Simulation summary

Formula; Space group; Case; Theory; Remark; Result; observed
LiPdCoF6; P42nm, no. 102; -; PBE+U; -; largest spin moment on one atom 2.800 μB; -
EuCuP2; Pnma, no. 62; -; PBE+U; -; largest spin moment on one atom 6.680 μB; -
Rb3CdNi2F9; P4/mmm, no. 123; -; r2SCAN; -; largest spin moment on one atom 1.780 μB; -
CdCl2-type cobaltous chloride; R-3m, no. 166; biaxial ε∥ = -0.75%, (0001) plane; rev-vdW-DF2; -; "largest spin moment on one atom 2.477 μB; energy relative to the unstrained cell 0.853 meV/atom; mean in-plane stress, positive in tension -0.697 GPa"; unstrained CoCl2 (rhombohedral, R-3m): ordered moment 3.1 μB (for Co, neutron diffraction)
Eu3Pd4Ag2Sb5; Pmmn, no. 59; -; PBE+U; -; largest spin moment on one atom 6.740 μB; -
BaCr2O5; C2/m, no. 12; -; r2SCAN; -; largest spin moment on one atom 2.760 μB; -
LiV2O4; Imma, no. 74; -; PBE+U; -; largest spin moment on one atom 1.490 μB; -
iron dichloride (FeCl2); C2/m, no. 12; -; r²SCAN+rVV10; not the ground state; largest spin moment on one atom 3.592 μB; FeCl2 (hexagonal, R-3m): ordered moment 4.4 μB (for Fe, neutron diffraction)
Ruddlesden–Popper Sr3V2O7; I4/mmm, no. 139; -; PBE; -; largest spin moment on one atom 0.642 μB; -
MnFeAs; P-62m, no. 189; -; PBE; -; largest spin moment on one atom 2.999 μB; MnFeAs (tetragonal, P4/nmm): ordered moment 3.6 μB (for Mn, 290 K)
Na3CoP2O8; C2/c; -; r2SCAN; -; largest spin moment on one atom 3.100 μB; -
Na2Cr3GaO8; C2/c; -; PBE+U; -; largest spin moment on one atom 2.980 μB; -
HfVTi2O8; Cmm2, no. 35; biaxial ε∥ = +0.5%, (100) plane; LAK; -; largest spin moment on one atom 0.975 μB; -
CuRh2O4; Fd-3m, no. 227; ε = +1.5% along [110], all other strain components zero; PBEsol; -; "largest spin moment on one atom 0.229 μB; energy relative to the unstrained cell 1.527 meV/atom"; CuRh2O4 (I41/amd): ordered moment 0.56 μB (for Cu, reduced by quantum fluctuations, at 4 K, by neutron diffraction, on a powder)
MnCu2V2O8; P-1; -; PBE+U; -; largest spin moment on one atom 4.510 μB; -
CdMnTe2; Cm, no. 8; biaxial ε∥ = +0.75%, (001) plane; PBE; -; "largest spin moment on one atom 4.670 μB; energy relative to the unstrained cell 0.822 meV/atom; mean in-plane stress, positive in tension 0.511 GPa"; -
MnNbF7; P21/m, no. 11; -; r2SCAN; -; largest spin moment on one atom 4.640 μB; -
NiCl2; -; sheet; r2SCAN; -; largest spin moment on one atom 1.596 μB; -
MgCoPtO4; Imma; -; r2SCAN; -; largest spin moment on one atom 2.620 μB; -
chromium(III) nitride (CrN); I4/mmm, no. 139; -; r²SCAN+rVV10; -; largest spin moment on one atom 2.534 μB; CrN (NaCl type): ordered moment 2.4 μB (for Cr, low temperature, neutron diffraction)
Bi2AlFeO6; Cm, no. 8; cell parameters taken from Bi2RuFeO6; revTPSS; -; largest spin moment on one atom 4.008 μB; -
cubic perovskite KMnF3; Pm-3m; -; PBE+U; -; largest spin moment on one atom 4.686 μB; ordered moment 5.1 μB (perovskite, for Mn, neutron diffraction)
PbFe2ZrO6; R3, no. 146; -; PBEsol; -; largest spin moment on one atom 3.704 μB; -
Fe2Ti2O7; C2/m, no. 12; -; PBE+U; -; largest spin moment on one atom 4.290 μB; -
NiBr3; R-3, no. 148; cell parameters taken from CrBr3; PBE; -; largest spin moment on one atom 0.717 μB; -
Ba3LaCr2O8; Amm2; -; PBE+U; -; largest spin moment on one atom 2.900 μB; -
Mn2HgTe3; I-4m2, no. 119; AFM, alternating (100) planes; PBE; -; largest spin moment on one atom 4.114 μB; -
BeMnSeS; Pmm2, no. 25; -; PBEsol; not the ground state; largest spin moment on one atom 4.127 μB; -
KCoF3; P4/mmm; -; HSEsol; -; largest spin moment on one atom 2.769 μB; ordered moment 3.33 μB (powder, for Co, neutron diffraction)
La8CoNi3O17; C2, no. 5; -; r2SCAN; -; largest spin moment on one atom 1.520 μB; -
rutile-type nickelous fluoride; -; -; PBEsol; -; largest spin moment on one atom 1.614 μB; ordered moment 2 μB (rutile, for Ni)
LiGdGe2O6; C2/c; -; PBE+U; -; largest spin moment on one atom 6.840 μB; -